{"compound": "rock-salt germanium selenide", "space_group": "Fm-3m", "method": "rSCAN", "cell volume per atom [Å³ per atom]": 22.1, "expt.": "GeSe (Pnma): volume 22.57 Å³/atom (diffraction)"}
{"compound": "cubic perovskite lead metastannate", "method": "PET-OMAD-S (machine-learned potential)", "lowest zone-center optical phonon frequency (negative if imaginary) [cm⁻¹]": -119.1}
{"compound": "cubic indium phosphide", "space_group": "F-43m", "system": "+1% (001) biaxial strain", "method": "PBE0@PBE", "theoretical smallest direct gap [eV]": 1.889, "expt.": "unstrained InP (cubic (-43m), F-43m): band gap 1.35 eV"}
{"compound": "Sn5Ge3Si2", "space_group": "Cm", "system": "+1% biaxial strain in the (001) plane", "method": "GFN1-xTB (tight binding)", "cell volume per atom [Å³ per atom]": 28.2}
{"compound": "monoclinic ordered Zr0.25Ti0.75Si", "space_group": "Pm", "system": "-3% (001) biaxial strain", "method": "PBE", "cell parameter a [angstrom]": 4.946, "unit cell dimension b [angstrom]": 3.576, "lattice constant c [angstrom]": 6.863, "calculated density [g/cm3]": 4.749, "average nearest-neighbor distance [angstrom]": 2.472, "shortest center-to-vertex distance in the Si coordination polyhedron [angstrom]": 2.369}
{"compound": "monoclinic ordered CuIn0.5Ga0.5O2", "space_group": "C2/m", "method": "PBEsol", "theoretical smallest direct gap [eV]": 0.689}
{"compound": "cubic Laves phase YRh2", "system": "-2.25% (001) biaxial strain, out-of-plane dimension fixed", "method": "rev-vdW-DF2", "remark": "doubtful: the k-mesh, or the interpolation on it, may be too coarse", "electronic density of states near the Fermi level (within about 0.2 eV) [states/eV per atom]": 0.510}
{"compound": "HgZn2S3", "space_group": "P3m1", "method": "LDA", "electron band mass [m_0]": 0.09}
{"compound": "ScInN2", "space_group": "R-3m", "method": "PBEsol", "direction-averaged hole mass mh (harmonic mean) [m_0]": 0.410}
{"compound": "tetragonal YAl7N8", "space_group": "P4/mmm", "system": "at a pressure of 1.5 GPa", "method": "PBEsol", "dilatation ΔV/V [%]": -0.651}
{"compound": "β-indium monoselenide", "method": "SevenNet-0+D3(BJ) (machine-learned potential)", "enthalpy of formation [eV atom⁻¹]": -0.50, "expt.": "InSe (phase not stated): formation enthalpy -28.2 kcal/mol (298 K, combustion calorimetry)"}
{"compound": "tetragonal CoNiSi4", "space_group": "P4/mmm", "method": "PBE", "electronic density of states near the Fermi level (within about 0.2 eV) [states/eV per atom]": 0.199}
{"compound": "Rb2Mg8YLuSb8", "space_group": "C2/m", "method": "TPSS", "direction-averaged hole mass mh (harmonic mean) [m_0]": 0.206}
{"compound": "trigonal HfZrSnSe6", "space_group": "P3m1", "method": "PBE+D3(BJ)", "remark": "doubtful: the gap is so narrow that the bands may be inverted", "electron band mass [m_0]": 0.41}
{"compound": "monoclinic Ga2Al4As3Sb3", "space_group": "Cm", "system": "[100]–[010] shear strain: +2.25%", "method": "PBEsol", "theoretical smallest direct gap [eV]": 0.361}
{"compound": "trigonal VHfTaC3", "space_group": "P-3m1", "method": "PET-OMat-S (machine-learned potential)", "Voigt–Reuss–Hill shear modulus [GPa]": 185.4, "VRH-averaged elastic modulus E [GPa]": 452.4, "elastic stiffness coefficient c11 [GPa]": 505.6, "elastic stiffness coefficient c12 [GPa]": 147.2, "elastic stiffness coefficient c13 [GPa]": 159.3, "elastic stiffness coefficient c33 [GPa]": 481.9}
{"compound": "hexagonal CoNi4Cu5", "space_group": "P-6m2", "method": "r2SCAN", "remark": "doubtful", "electronic density of states near the Fermi level (within about 0.2 eV) [states/eV per atom]": 1.083}
{"compound": "orthorhombic CoNi3Si8", "space_group": "Cmmm", "system": "+1% (001) biaxial strain", "method": "PBE", "cell volume per atom [Å³ per atom]": 13.3}
{"compound": "rock-salt titanium nitride", "system": "at a pressure of 9 GPa", "method": "PBEsol", "cell parameter a [angstrom]": 4.171, "calculated density [g/cm3]": 5.663, "average nearest-neighbor distance [angstrom]": 2.086, "shortest center-to-vertex distance in the N coordination polyhedron [angstrom]": 2.086, "longest N–X distance (X = first-shell neighbor) [angstrom]": 2.086, "dilatation ΔV/V [%]": -2.774, "expt.": "TiN (Fm-3m) at ambient pressure: a = 4.244 Å; TiN (cubic, Fm-3m) at ambient pressure: density 5.4 g/cm³ (293 K)"}
{"compound": "tetragonal lead titanate", "method": "PBEsol", "remark": "doubtful", "εs": 77.6, "expt.": "static permittivity 200 (ceramic, approximate)"}
{"compound": "sinoite (disilicon dinitride oxide)", "system": "+1.2% (010) biaxial strain", "method": "GW (G0W0 from PBE)", "theoretical bandgap [eV]": 6.86}
{"compound": "rock-salt barium selenide", "space_group": "Fm-3m", "method": "PBE", "theoretical bandgap [eV]": 2.02, "expt.": "band gap 3.42 eV (NaCl type, single crystal, 2 K, indirect, X conduction band to Γ valence band)"}
{"compound": "PbCl2-type thorium dioxide", "method": "PBEsol", "theoretical smallest direct gap [eV]": 3.418, "expt.": "ThO2 (Fm-3m): band gap 5.75 eV"}
{"compound": "cubic Co3ZnN", "space_group": "Pm-3m", "method": "revPBE", "electronic density of states near the Fermi level (within about 0.2 eV) [states/eV per atom]": 0.891, "spin polarization near EF [%]": -46.55, "maximum local spin moment [μ_B]": 1.027}